## Ge1 S2 (I-42d), +2% equibiaxial strain in (100), other strain components zero
PBEsol+D3(BJ) results
computed band gap: 2.12 eV
experiment: unstrained Ge1 S2 (phase not stated): band gap 3.4 eV

## zircon LuVO4, ε_biax = +3% in the (001) plane
HSE12s results
computed band gap: 4.88 eV
experiment: unstrained LuVO4 (I41/amd): band gap 3.79 eV (normal-incidence reflectance maximum)